Calculations on V3Se2S2 (Cm) with DFT (LDA) yield an electronic density of states near the Fermi level (within about 0.4 eV) of 0.661 states/eV per atom, a spin polarisation near the Fermi level of 18.11 % and a max. atomic spin moment ms of 1.600 μB.

With DFT (r2SCAN), we obtain for CrNaSe2 (R3m, #160) a ΔEf of -1.09 eV/atom.

With DFT (r2SCAN), we obtain for Pb2O3 (lead sesquioxide) (Pnma, #62) a mean atomic volume of 15.0 Å³/atom. Experiment gives Pb2O3 (P21/c) a volume of 15.28 Å³/atom (diffraction).

With hybrid DFT (HSE06), we obtain for the (100) face of ordered Ga0.2Al0.8P0.8As0.2 (Imm2, #44) (5.8 Å thick) an ionization potential (IP) of 5.93 eV.

Calculations on FeMnS2 (P-4m2, #115) with rVV10 (remark: doubtful; without LO-TO splitting) yield a highest Γ-point phonon frequency of 363 cm-1.

With DFT (LDA), we obtain for a neutral La monovacancy (V_La) (site 3 of 4) in BiLa2O5 (C2, #5) (pure-element reservoirs, 32-atom supercell) (remark: doubtful: it includes the strain energy of another functional's geometry) a defect formation enthalpy ΔHf of 12.25 eV.

With HSE12s, we obtain for MoRh2Zr3 (P-3m1, #164) an electronic density of states near the Fermi level (within about 0.4 eV) of 0.410 states/eV per atom.

With DFT (PBEsol), we obtain for P at the O position (P_O) (site 4 of 4) in NbO5V (Pnma, #62) (1 of 20 replaced) a total magnetization of the cell of 1 μB and a max. atomic spin moment ms of 0.388 μB.

With DFT (r2SCAN), we obtain for Fr2Sb3 (Fmmm, #69) (remark: doubtful) a conduction-band effective mass of 0.53 m_e.

With hybrid DFT (HSE06), we obtain for a neutral In vacancy in InGeI3 (Cmcm) (30-atom cell, from the pure elements) (remark: doubtful: it includes the strain energy of another functional's geometry) a defect formation enthalpy ΔHf of 1.48 eV.

Calculations on the (010) face of AgGeP3Si (Cm, #8) (5.6 Å thick) with DFT (PBEsol) yield a work function φ of 5.25 eV.

With DFT (PBEsol), we obtain for the (11-20) face of BaMnO6W (P312, #149) (7.6 Å thick) an ionization potential (IP) of 5.45 eV.

Calculations on the (110) face of ordered W0.5Mo0.5Pt2 (P4/mmm, #123) (3.9 Å thick) with DFT (r2SCAN) yield a surface energy of 2.51 J m⁻².

With DFT (r2SCAN), we obtain for the (11-20) face of Ag2InO4Sc (P-3m1, #164) (8.1 Å thick) an ionization potential (IP) of 5.04 eV.

Calculations on a neutral Y monovacancy (V_Y) in Al4IrPt3Y2 (P-4m2, #115) (40-atom supercell) with r²SCAN+SOC yield an electronic density of states near the Fermi level (within about 0.4 eV) of 0.490 states/eV per atom.

With DFT (r2SCAN), we obtain for Ga at the Al position (Ga_Al) (next to 6 Ni) in AlCuNiZr (P-3m1, #164) (1 of 8 replaced) a lattice parameter a of 4.138 Å, a unit-cell edge length c of 8.025 Å, an average nearest-neighbor distance at the 6-coordinate dopant site of 2.489 Å and a change in cell volume per atom of -0.080 %.